First-principles data

silver scandium sulfide (AgSc2S4) [Fd-3m] | DFT (r2SCAN) | average volume per atom 21.8 Å^3/atom
K2CuVTe4 [Fddd] | r²SCAN+rVV10 | average volume per atom 32.5 Å^3/atom
Ag3ReI2Br6 [C2/m] | r²SCAN+rVV10 | average volume per atom 28.5 Å^3/atom
C7H7ClN2 [Cc] | r²SCAN+rVV10 | average volume per atom 10.0 Å^3/atom [measured: volume = 10.54 Å³/atom (293 K, diffraction)]
W-Ru-Al compound WRu6Al5 [Cmmm] | DFT (r2SCAN) | average volume per atom 13.5 Å^3/atom
Ag2Si2O5 [Pbcn] | DFT (r2SCAN) | average volume per atom 14.0 Å^3/atom
C10H14DyN3O10 [P-1] | r²SCAN+rVV10 | average volume per atom 9.9 Å^3/atom
copper titanium sulfide (Cu7Ti10S20) [Cm] | DFT (r2SCAN) | average volume per atom 17.5 Å^3/atom
vanadium rhodium carbide (V2RhC) [R3m] | DFT (r2SCAN) | average volume per atom 11.4 Å^3/atom
Ag-Zn-Ga compound AgZn2Ga [R3m] | DFT (r2SCAN) | average volume per atom 15.8 Å^3/atom
C8H5N4NaO4 [P-1] | r²SCAN+rVV10 | average volume per atom 11.2 Å^3/atom [measured: volume = 11.84 Å³/atom (296 K, diffraction)]
Ti-Ta-Ni-Al compound Ti2TaNi2Al5 [P4/mbm] | DFT (r2SCAN) | average volume per atom 14.7 Å^3/atom
silver bismuth selenide (Ag7BiSe6) [R3] | DFT (r2SCAN) | average volume per atom 23.8 Å^3/atom
Zr-Cu-Al compound Zr2CuAl [P4/mmm] | DFT (r2SCAN) | average volume per atom 18.1 Å^3/atom
C8H14AgNO5S [P-1] | r²SCAN+rVV10 | average volume per atom 9.0 Å^3/atom
zirconium arsenide (Zr4As3) [I-43d] | DFT (r2SCAN) | average volume per atom 19.4 Å^3/atom